With DD-RSH-CAM, we obtain for tetragonal O₆ScTaZr (P4₂nm) (+1.5% shear strain between [001] and [110]) a calculated band gap of 5.85 eV.
Calculations on trigonal MgO₃Zn₂ (P3m1) (+2.4% uniaxial strain along [11-20]) with GW (G0W0 from r²SCAN) yield a calculated band gap of 2.99 eV. Experiment gives MgO3Zn2 (alloy, P63mc) a band gap of 3.99 eV (film, optical transmission).
With hybrid DFT (HSE06), we obtain for monoclinic AgNi₃Sn₃ (Cm) (on the lattice of Ni3CuSn3) a calculated band gap of 0.00 eV.
Calculations on monoclinic GeNi (C2/m) (+0.5% biaxial strain in the (001) plane) with BEEF-vdW yield a calculated band gap of 0.00 eV.
With DFT (PBEsol), we obtain for orthorhombic ordered Cd₀.₅Hg₀.₅S₀.₅Se₀.₂₅Te₀.₂₅ (Amm2) a calculated band gap of 0.00 eV.
With hybrid DFT (HSE06), we obtain for Zn2LaBiO6 (R-3) (+3.6% shear strain between [11-20] and [1-100]) a calculated band gap of 3.40 eV.
With TASK, we obtain for orthorhombic Be₂Cd₃Se₅ (Imm2) a calculated band gap of 2.64 eV.
Calculations on orthorhombic AlCo₈NbTi₂ (Fmmm) (+2% biaxial strain in the (001) plane) with DFT (PBEsol) yield a calculated band gap of 0.00 eV.
With DFT (PBEsol), we obtain for Hf3Pd2Al3 (P-62m) (-1% uniaxial strain along [1-100]) a calculated band gap of 0.00 eV.
Calculations on BaCaCuZn4Ge3 (P-4m2) (+3% biaxial strain in the (001) plane) with HSEsol yield a calculated band gap of 0.00 eV.
Calculations on rhombohedral AlGaN₇Sc₅ (R3m) with hybrid DFT (HSE06) yield a calculated band gap of 1.22 eV.
With AM05, we obtain for rhombohedral CdI₆K₂Sn (R3) a calculated band gap of 1.23 eV.